{"compound": "wurtzite SiGe", "space_group": "P63mc, no. 186", "method": "Tersoff (force field)", "remark": "without LO-TO splitting", "top optical phonon [cm⁻¹]": 447, "measured": "Si0.5Ge0.5 (diamond-type random alloy, Fd-3m): highest zone-centre phonon 490 cm⁻¹ (film, 300 K, Raman scattering)"}
{"compound": "trigonal Ge3 N4", "space_group": "P31c, no. 159", "system": "under biaxial strain of +3% in the (0001) plane", "method": "DFT (LDA)", "mean electron mass [electron masses]": 0.24}
{"compound": "Mn3AgN", "space_group": "P-4m2", "system": "-1% biaxial strain in the (001) plane", "method": "PET-OMat-S (machine-learned potential)", "remark": "doubtful", "energy relative to the unstrained cell [meV/atom]": 1.403, "mean in-plane stress, positive in tension [GPa]": -1.739}
{"compound": "hexagonal La1 Pd5", "space_group": "P6/mmm, no. 191", "system": "under biaxial strain of -3% in the (0001) plane", "method": "DFT-PBE", "calculated band gap [eV]": 0.00}